DFT results

tetragonal zinc indium selenide (ZnIn2Se4) in I-4, at a (001) biaxial strain of -1% by HSE06 hybrid DFT → calculated largest Eg near the Fermi energy 1.898 eV, calculated electronic gap between occupied and empty levels 1.898 eV [experimental value: unstrained ZnIn2Se4 (I-4): band gap 1.82 eV]
CaF2 in Fm-3m, neutral F vacancy, 48-atom cell by PBE0@PBE → calculated largest Eg near the Fermi energy 7.078 eV, calculated electronic gap between occupied and empty levels 2.349 eV, total spin magnetic moment of the cell 1 Bohr magnetons, largest atomic spin magnetic moment 0.028 Bohr magnetons [experimental value: undoped CaF2 (fluorite, Fm-3m): band gap 12.0 eV]
rhombohedral ordered Sc0.5Ga0.5N in R-3m, V_Ga^×, +1% biaxial strain in the (0001) plane (cubic {111}), 28-atom supercell by DFT-LDA → calculated largest Eg near the Fermi energy 1.627 eV, calculated electronic gap between occupied and empty levels 0.000 eV
tetragonal ordered Hf0.5Zr0.5O2 in I41/a, V_Hf^×, calculated in a cell of 24 atoms by vdW-DF-cx → calculated largest Eg near the Fermi energy 4.186 eV, calculated electronic gap between occupied and empty levels 0.000 eV
orthorhombic CrZrO3 in Pnma by PBE+U (remark: not the ground state) → calculated largest Eg near the Fermi energy 1.131 eV, calculated electronic gap between occupied and empty levels 1.131 eV
Zn2SeTe in P-4m2 by HSE06@PBE → calculated largest Eg near the Fermi energy 1.869 eV, calculated electronic gap between occupied and empty levels 1.869 eV [experimental value: ZnSe0.5Te0.5 (alloy, F-43m): band gap 2.12 eV]
orthorhombic CaMg3H8 in Immm, Ga_Mg (site 1 of 2), substituted fraction x = 1/6 by HSE06 hybrid DFT (remark: doubtful) → calculated largest Eg near the Fermi energy 2.812 eV, total spin magnetic moment of the cell 0.250 Bohr magnetons, largest atomic spin magnetic moment 0.033 Bohr magnetons
trigonal Mg2ZnO3 in P-3m1, In_Mg (site 3 of 3), substituted fraction x = 1/16 by r2SCAN meta-GGA → calculated largest Eg near the Fermi energy 3.008 eV, calculated electronic gap between occupied and empty levels 0.000 eV
tetragonal Na3NO3 in I4cm, F_O (2-fold site), 8.33% F substitution by PBE+D3 (remark: doubtful: the cell isn't fully relaxed) → calculated largest Eg near the Fermi energy 0.538 eV, calculated electronic gap between occupied and empty levels 0.538 eV
orthorhombic Hf2ZrMoO8 in Amm2, V_O^× (site 4 of 6), calculated in a cell of 24 atoms by GGA-PBEsol → calculated largest Eg near the Fermi energy 1.431 eV, calculated electronic gap between occupied and empty levels 0.023 eV
monoclinic GeSi2N4 in P21/m, V_N^× (site 3 of 4), calculated in a cell of 28 atoms by GGA-PBEsol → calculated largest Eg near the Fermi energy 1.205 eV, calculated electronic gap between occupied and empty levels 0.000 eV
cubic hafnium orthosilicate (HfSiO4) in F-43m, Al_Hf, substituted fraction x = 1/4 by GGA-PBEsol → calculated largest Eg near the Fermi energy 4.776 eV, calculated electronic gap between occupied and empty levels 0.000 eV [experimental value: undoped HfSiO4 (amorphous): band gap 6.0 eV]
tetragonal Ga2BiSe4 in P4/nnc, V_Bi^×, calculated in a cell of 28 atoms by PBE0 (remark: doubtful: the moment doesn't fit the electron count, so bands are partly filled on this k-mesh) → calculated largest Eg near the Fermi energy 1.685 eV, calculated electronic gap between occupied and empty levels 0.000 eV, total spin magnetic moment of the cell 0.500 Bohr magnetons, largest atomic spin magnetic moment 0.073 Bohr magnetons
orthorhombic sodium telluride (Na2Te) in Pnma, Se_Te, substituted fraction x = 1/8 by PBE0 → calculated largest Eg near the Fermi energy 3.004 eV, calculated electronic gap between occupied and empty levels 3.004 eV
Cd3Hg3SSe5 in P3m1, neutral S-on-Se antisite (site 1 of 5), 36-atom cell by PBE0 → calculated largest Eg near the Fermi energy 1.206 eV, calculated electronic gap between occupied and empty levels 1.206 eV
triclinic ordered AlSb0.5P0.1As0.4 in P1, P_As^× (site 4 of 4), calculated in a cell of 40 atoms by HSE06@PBE → calculated largest Eg near the Fermi energy 1.664 eV, calculated electronic gap between occupied and empty levels 1.664 eV
tetragonal strontium fluoride (SrF2) in I4/mmm, Pb_Sr, -2.25% biaxial strain in the (001) plane, 1/8 doping by r2SCAN meta-GGA → calculated largest Eg near the Fermi energy 6.387 eV, calculated electronic gap between occupied and empty levels 6.387 eV
monoclinic SnSi5Ge6 in C2 by GGA-PBE → calculated largest Eg near the Fermi energy 0.472 eV, calculated electronic gap between occupied and empty levels 0.472 eV
hexagonal Ti3Sn3N8 in P-6 by HSEsol → calculated largest Eg near the Fermi energy 2.668 eV, calculated electronic gap between occupied and empty levels 2.668 eV
tetragonal cesium aluminate (CsAlO2) in I41/amd, Ge_Al, -1% biaxial strain in the (001) plane, 1/8 doping by GGA-PBE (remark: doubtful: a missing or small moment may come from starting with too little spin, or none) → calculated largest Eg near the Fermi energy 3.393 eV, calculated electronic gap between occupied and empty levels 0.000 eV
monoclinic ordered GeS0.5Te0.5 in Cm, C_Ge (site 1 of 2), substituted fraction x = 1/18 by GGA-PBE → calculated largest Eg near the Fermi energy 0.242 eV, calculated electronic gap between occupied and empty levels 0.242 eV
rhombohedral ordered LiTa0.5Nb0.5O3 in R3, Li_Ta^×, calculated in a cell of 40 atoms by GGA-PBEsol → calculated largest Eg near the Fermi energy 2.724 eV, calculated electronic gap between occupied and empty levels 0.000 eV
Mg3ZnS2Te2 in Cmm2 by mBJ → calculated largest Eg near the Fermi energy 2.527 eV, calculated electronic gap between occupied and empty levels 2.527 eV
tetragonal ZrSi5N8 in I-4, Zr_Si^× (site 2 of 2), calculated in a cell of 28 atoms by HSE06@PBE → calculated largest Eg near the Fermi energy 4.062 eV, calculated electronic gap between occupied and empty levels 4.062 eV
orthorhombic Zr2HfSiO8 in Cmm2, Hf_Zr^× (site 1 of 2), calculated in a cell of 24 atoms by HSE06 hybrid DFT → calculated largest Eg near the Fermi energy 4.152 eV, calculated electronic gap between occupied and empty levels 4.152 eV
GST124 (GeSb2Te4), Te_Ge^× in a sheet, calculated in a cell of 28 atoms by GGA-PBEsol → calculated largest Eg near the Fermi energy 0.272 eV, calculated electronic gap between occupied and empty levels 0.272 eV
monoclinic cesium bisulfate (CsHSO4) in P21/c by HSE06@PBE → calculated largest Eg near the Fermi energy 7.185 eV, calculated electronic gap between occupied and empty levels 7.185 eV
orthorhombic silicon disulfide, P_S, substituted fraction x = 1/24 by HSE06@PBE (remark: doubtful) → calculated largest Eg near the Fermi energy 1.693 eV
trigonal LiGaSSe in P3m1, V_S^×, calculated in a cell of 36 atoms by GGA-PBE → calculated largest Eg near the Fermi energy 0.811 eV, calculated electronic gap between occupied and empty levels 0.000 eV
Cd4S3Se in P-43m by r2SCAN meta-GGA → calculated largest Eg near the Fermi energy 1.304 eV, calculated electronic gap between occupied and empty levels 1.304 eV
Cd5SSe4 in Imm2 by HSE03 → calculated largest Eg near the Fermi energy 1.383 eV, calculated electronic gap between occupied and empty levels 1.383 eV
trigonal ordered Mg0.5Zn0.5O in P3m1 by DFT-LDA → calculated largest Eg near the Fermi energy 1.656 eV, calculated electronic gap between occupied and empty levels 1.656 eV [experimental value: Mg0.5Zn0.5O (alloy, P63mc): band gap 4.5 eV (film)]